{"compound": "Ga2Al2PSb3", "space_group": "Cm", "method": "PET-OMat-S (machine-learned potential)", "bulk modulus K [GPa]": 52}
{"compound": "intermetallic NiFe", "space_group": "Cmmm", "experiment": "NiFe (P4/mmm): volume = 11.49 Å³/atom (diffraction)", "method": "DFT (r2SCAN)", "V/N [A^3/atom]": 11.2}